DFT-PBE gives half-Heusler YNiBi (space group F-43m) a volume per atom of 22.8 Å3/atom.
r2SCAN+rVV10 gives BaSi₂Zn₂ (space group I4/mmm) a volume per atom of 20.1 Å3/atom.
hybrid DFT (HSE06) gives O₈OsP₂Tl (space group P-3) a volume per atom of 15.2 Å3/atom.
DFT-PBE gives orthorhombic LuAP a volume per atom of 10.2 Å3/atom.
DFT (r2SCAN) predicts that Li₅O₁₃Tc₃ (space group P6₃) has a volume per atom of 13.8 Å3/atom.
r2SCAN+U gives K2NiPdF6 (space group P4/mbm) a volume per atom of 14.0 Å3/atom.
DFT-PBEsol gives AgBS₃ (space group P2₁/c) a volume per atom of 18.9 Å3/atom.
In experiments on Cs2TeBr6 (Fm-3m), the volume is 35.71 Å³/atom (diffraction). HSEsol predicts that vacancy-ordered double perovskite cesium tellurium bromide has a volume per atom of 35.9 Å3/atom.
hybrid DFT (HSE06) gives AgLu₁₇O₃₂Sr₆ (space group Pm) a volume per atom of 13.8 Å3/atom.
r2SCAN+rVV10 predicts that Co₂O₅Ti (space group Cc) has a volume per atom of 9.2 Å3/atom.
r2SCAN+D4 gives Au₃BiSe₃ (space group R3c) a volume per atom of 24.6 Å3/atom.
DFT (r2SCAN) gives lead bismuth oxyiodide (space group P2₁/m) a volume per atom of 24.9 Å3/atom.
When MnP2O6 (C2/c) is measured, the volume is 12.59 Å³/atom (diffraction). DFT-PBE gives manganese(II) metaphosphate (space group I-42m) a volume per atom of 20.9 Å3/atom.
r2SCAN+U+rVV10 gives O₆Ti₂V (space group C2/m) a volume per atom of 10.7 Å3/atom.
r2SCAN+rVV10 gives Ag₄STe (space group P2₁) a volume per atom of 20.8 Å3/atom.
r2SCAN+rVV10 gives BaCl₃Cs (space group Pnma) a volume per atom of 38.8 Å3/atom.